DFT-PBE gives the (110) face of halite (NaCl) (6.0 Å slab) a calculated E_gap of 4.00 eV. When bulk NaCl (Fm-3m) is measured, the band gap is 9.1 eV.
DFT-PBE gives L11 PtCu (11-20) (6.8 Å slab) a DOS within ~0.2 eV of EF of 0.739 states/eV per atom.
RPBE predicts that monoclinic Cd2Mg3ZnO6 (space group Cm, monoclinic) has a mixing energy relative to CdZn2O3 and CdMg2O3 in the Cm structure of -3.698 meV atom⁻¹.
PET-OMAD-S (machine-learned potential) predicts that rhombohedral GeSiC2 (11-20) (space group R3m, rhombohedral) (4.8 Å slab) has a surface energy per unit area of 1.98 J m⁻².
PBE+D3(BJ) predicts that a sheet of beta-GaS (space group P63/mmc) (1 layer) has an average nearest-neighbour interatomic distance of 2.346 angstrom, a thickness between the outermost atoms of 4.656 angstrom and a unit-cell edge length a of 3.589 angstrom.
PW91 predicts that fcc Pd (111) (4.5 Å slab) has an E_vac − EF of 5.29 eV. Experiment gives it a work function of 5.55 eV ((111) face).
PET-MAD-S 1.6 (machine-learned potential) predicts that the (0001) surface of rhombohedral Sb (space group R-3m) (7.4 Å film) has a surface energy per unit area of 0.18 J m⁻².
PBE+D3(BJ) predicts that a neutral N monovacancy (V_N) (next to 1 Si) in trigonal ZnSiN2 (space group P3m1, trigonal) (36-atom supercell) (remark: doubtful) has a total spin moment per cell of 1 μ_B.
MACE-MPA-0 (machine-learned potential) gives orthorhombic MnRuP2 (100) (space group Pmn21, orthorhombic) (7.4 Å slab) a surface energy per unit area of 1.51 J m⁻².
r2SCAN+D4 gives As-site P (P_As) in wurtzite AlAs (space group P63mc, hexagonal) (1-in-24 replacement) a calculated widest band gap in the vicinity of the Fermi level of 2.126 eV and a calculated E_gap (HOMO-LUMO) of 2.126 eV. In experiments on undoped AlAs (phase not stated), the band gap is 2.23 eV (4 K, indirect).
DFT-r2SCAN predicts that cubic PdSe2 (001) (9.4 Å slab) has a DOS within ~0.2 eV of EF of 0.390 states/eV per atom.
PET-OMat-S (machine-learned potential) gives a neutral Cu interstitial defect (Cu_i) in monoclinic Ga2Al2GeO8 (space group C2/m, monoclinic) (26-atom supercell, elemental reference states) a formation enthalpy of 2.85 eV.